formula; symmetry; system; expt.; theory; result
R8 Ge; #148; +2% biaxial strain in the (0001) plane; unstrained Ge (Fd-3m): volume = 22.64 Å³/atom (298 K, diffraction); GFN1-xTB (tight binding); volume 23.0 Å³ per atom
orthorhombic ScTaSn2; #31; -; -; PBE; density of states within about 0.4 eV of the Fermi level 0.496 states/eV per atom
cassiterite (SnO2); -; +2% uniaxial strain along [100]; SnO2 (P42/mnm): band gap = 3.7 eV (n-type); mBJ; theoretical band gap 2.82 eV
rhombohedral ZrAl4Nb3N8; #160; at 10 GPa; -; CHGNet 0.3.0 (machine-learned potential); volume 9.5 Å³ per atom
YRe2SiC; Cmcm; +0.75% uniaxial strain along [100]; -; revPBE; density of states within about 0.2 eV of the Fermi level 0.429 states/eV per atom
tetragonal YScTa2O8; #82; -; -; MACE-MPA-0 (machine-learned potential); "elastic constant C11 218.8 GPa; elastic constant C12 162.5 GPa; elastic constant C13 69.98 GPa; elastic constant C33 200.3 GPa; elastic constant C44 -1.67 GPa"
Ba2LaNbO6; C2/m; +2% biaxial strain in the (001) plane, other dimensions held; -; PBEsol; mean electron effective mass 0.80 electron masses
Hf2ZrTiO8; Cmm2; -1% uniaxial strain along [100]; -; PET-MAD-S 1.6 (machine-learned potential); volume 12.0 Å³ per atom